Simulation summary

Task: estimate the r2SCAN result for BaZrS3 in I4/mcm.
Answer: calculated smallest direct gap 1.360 eV
Experiment gives BaZrS3 (Pnma) a band gap of 1.88 eV (powder, diffuse reflectance).

Task: estimate the HSE06+BSE result for KClF6 in R-3m (+1.6% biaxial strain in the (11-20) plane, other dimensions held).
Answer: binding energy of the lowest direct exciton 2.875 eV and energy of the lowest bright exciton 2.439 eV

Task: estimate the r2SCAN result for perovskite bismuth indate in Pna2₁, orthorhombic (+0.75% (100) biaxial strain).
Answer: calculated smallest direct gap 3.538 eV

Task: estimate the PBEsol result for Pb₂HgSeTe₂ in I4/mmm, tetragonal.
Answer: density of states within about 0.2 eV of the Fermi level 0.218 states/eV per atom

Q: What does PBEsol give for FeCu₂Al₄ in R3m, rhombohedral (R3m ordering, 75% unlike pairs)?
A: The volume is 13.6 Å³/atom.

Q: What does Hartree-Fock give for InHF₂ in P6₃/mmc, hexagonal?
A: The shear modulus (Hill average) is 3.12 GPa, the Young's modulus (Hill average) is 8.71 GPa, the elastic constant C11 is 19.69 GPa, the elastic constant C12 is 11.77 GPa and the elastic constant C13 is 10.41 GPa.

Task: estimate the PBEsol result for VCo₄Ga₃ in Cmcm, orthorhombic (at 10 GPa).
Answer: lattice constant a 5.548 Å, lattice constant b 11.29 Å, lattice constant c 5.617 Å, density 9.364 g/cm³, mean distance to the nearest neighbour 2.410 Å and shortest distance from V to its first shell of neighbours 2.404 Å

Q: What does HSE06@PBE give for ordered In₀.₅Al₀.₅P₀.₅As₀.₅ in Pmm2, orthorhombic (under uniaxial strain of +1.5% in the [001] direction)?
A: The calculated band gap is 1.73 eV.

Q: What does MVS give for sulvanite copper niobium sulfide in P-43m, cubic?
A: The hole mass (harmonic mean over directions) is 0.824 m_e.

Q: What does r2SCAN give for Cs4BiAsO5 in Cm (on the lattice of Cs4BiSbO5)?
A: The calculated band gap is 2.88 eV.

Task: estimate the PET-OMat-S (machine-learned potential) result for ZrSnS₄ in P-4m2, tetragonal.
Answer: bulk modulus 37 GPa

Q: What does r2SCAN give for Ba₂NiAg₃Si₂ in P3m1, trigonal?
A: The calculated band gap is 0.00 eV.

Task: estimate the B3PW91 result for HfSi₅N₈ in I-4, tetragonal (+1% (001) biaxial strain).
Answer: calculated band gap 5.15 eV

Q: What does PET-OMat-S (machine-learned potential) give for Ni₃Ga in I4/mmm, tetragonal?
A: The volume is 11.4 Å³/atom.

Q: What does HLE17 give for ordered Ba₁.₅Ca₀.₅HfO₄ in P-3m1, trigonal (constrained to the Ba₃CaGe₂O₈ lattice)?
A: The calculated smallest direct gap is 5.210 eV.

Q: What does r2SCAN give for Ba₅Mg in C2/m, monoclinic?
A: The lattice constant a is 15.36 Å, the lattice constant b is 4.496 Å, the lattice constant c is 10.96 Å, the density is 3.397 g/cm³, the mean distance to the nearest neighbour is 3.859 Å and the β of the conventional cell is 113.2 °.